{"formula": "Fe3Co2Ni", "sg": "Cmmm", "xc": "GGA-PBE", "a-axis length [Å]": 3.895, "lattice parameter b [Å]": 11.70, "c-axis length [Å]": 3.022, "density ρ [g cm⁻³]": 8.299, "avg. NN distance rNN [Å]": 2.455, "minimum distance between any two atoms [Å]": 2.445}
{"formula": "FeCoSeTe", "sg": "Pmm2", "case": "freestanding sheet, 1 layer thick", "xc": "rev-vdW-DF2", "E_form [eV/atom]": -0.1}
{"formula": "Hf₂SSe₃", "sg": "Pm", "case": "freestanding sheet, 2L", "xc": "LDA (VWN)", "calculated minimum direct band gap [eV]": 0.536, "experimental value": "bulk Hf2SSe3 (alloy, P-3m1): band gap = 1.35 eV (300 K, optical absorption edge)"}
{"formula": "H4Pb2CuO4BrCl", "sg": "P4mm", "xc": "SevenNet-0 (machine-learned potential)", "E_form [eV/atom]": -1.0}
{"formula": "Ti", "sg": "Cmmm", "case": "Sc substituting for Ti (14-fold site), under +3% of biaxial strain in the (10-10) plane, 1 in 36", "xc": "GGA-PBE", "electronic DOS in a window of about ±0.4 eV centered on the Fermi energy [states/eV per atom]": 1.208}
{"formula": "indium monotelluride (InTe)", "sg": "P6̄m2", "case": "freestanding sheet, 1 layer thick", "xc": "PBE+D3(BJ)", "reciprocal of the direction-averaged inverse hole effective mass [m_0]": 3.280}
{"formula": "CdMg2ZnTe4", "sg": "Pm", "xc": "LDA", "mean atomic volume [Å3/atom]": 32}
{"formula": "KNi₂Se₂(101) surface", "sg": "I4/mmm", "case": "11.1 Å thick layer", "xc": "r²SCAN", "γ_surf [J m⁻²]": 0.4}
{"formula": "GaAlAsSb", "sg": "R3m", "case": "neutral As interstitial, 28-atom cell", "xc": "GGA-PBE", "remark": "doubtful: the moment doesn't fit the electron count, so bands are partly filled on this k-mesh", "net μ_spin per cell [μ_B]": 0.852, "maximum atom-resolved spin moment [μ_B]": 0.181}
{"formula": "MgCdHgTe₃(010) surface", "sg": "Imm2", "case": "9.2 Å thick layer", "xc": "HSE06@PBE", "VBM depth below vacuum [eV]": 5.7}
{"formula": "SiGe", "sg": "R3m", "case": "aluminum dopant on a silicon site (Al_{Si}) (next to 3 Ge and 1 Si), +2.4% equibiaxial strain in (0001) ∥ cubic {111}, replacing 1 in every 16", "xc": "GGA-PBEsol", "a-axis length [Å]": 8.044, "c-axis length [Å]": 9.561, "average distance from the dopant site to its 4 nearest neighbors [Å]": 2.478, "relative variation of the volume per atom [%]": 0.251}
{"formula": "parascandolaite (potassium magnesium fluoride)", "case": "gallium dopant on a magnesium site (Ga_{Mg}), substitution level 1/8", "xc": "GGA-PBEsol", "remark": "doubtful", "maximum atom-resolved spin moment [μ_B]": 0.477}
{"formula": "Pt₂Bi₃Sb(0001) surface", "sg": "R3̄", "case": "11.9 Å thick layer", "xc": "PET-MAD-S 1.6 (machine-learned potential)", "γ_surf [J m⁻²]": 1.0}
{"formula": "Sb₄Se₃Te₃", "sg": "P2/m", "case": "freestanding sheet, 1 layer thick", "xc": "rev-vdW-DF2", "E_form [eV/atom]": -0.1}
{"formula": "ScSbS₂Te", "case": "freestanding sheet", "xc": "GGA-PBE", "remark": "doubtful", "VBM depth below vacuum [eV]": 6.0}
{"formula": "Ge2SiN4", "sg": "R3m", "case": "In substituting for Ge (4-fold site), 1 in 8", "xc": "GGA-PBEsol", "ΔE_sub [eV]": 2.9}
{"formula": "CdHgSSe", "sg": "P3m1", "xc": "MACE-MPA-0+D3(BJ) (machine-learned potential)", "K0 [GPa]": 49}
{"formula": "W₃MoS₈", "sg": "P6̄m2", "case": "neutral molybdenum self-interstitial (Moᵢ), 48-atom simulation cell", "xc": "optB88-vdW", "remark": "doubtful: the moment doesn't fit the electron count, so bands are partly filled on this k-mesh", "calculated energy gap between occupied and unoccupied states [eV]": 0.000}
{"formula": "Na₂Pt", "sg": "Cmcm", "case": "gold dopant on a platinum site (Au_{Pt}), (101̄0)-oriented, in-plane biaxial strain of +1.5%, 1 of 8 sites doped", "xc": "MACE-MPA-0 (machine-learned potential)", "ΔE_sub [eV]": -1.1}
{"formula": "dhcp silver(0001) surface", "case": "11.7 Å thick layer", "xc": "WC", "remark": "doubtful: the k-mesh, or the interpolation on it, may be too coarse", "electronic DOS in a window of about ±0.2 eV centered on the Fermi energy [states/eV per atom]": 0.286}
{"formula": "Al₃P₂As", "sg": "Pmn2₁", "xc": "GGA-PBE", "reciprocal of the direction-averaged inverse hole effective mass [m_0]": 0.403, "Hill shear modulus [GPa]": 44.63, "E_VRH [GPa]": 112.3}
{"formula": "Ba₄Sn₃PbS₈", "sg": "P1", "xc": "r²SCAN", "density ρ [g cm⁻³]": 4.753, "avg. NN distance rNN [Å]": 2.726, "a-axis length [Å]": 6.169, "lattice parameter b [Å]": 6.300, "c-axis length [Å]": 12.38, "mean Sn–neighbor distance (3 nearest neighbors) [Å]": 2.582}
{"formula": "hexagonal graphite (carbon)", "case": "neutral hydrogen interstitial defect (Hᵢ), 36-atom simulation cell", "xc": "SCC-DFTB+LJ (tight binding)", "remark": "doubtful", "net μ_spin per cell [μ_B]": 0.000, "maximum atom-resolved spin moment [μ_B]": 0.000}
{"formula": "MoNiSi(110) surface", "sg": "F4̄3m", "case": "9.8 Å thick layer", "xc": "GGA-PBEsol", "calculated bandgap [eV]": 0.0}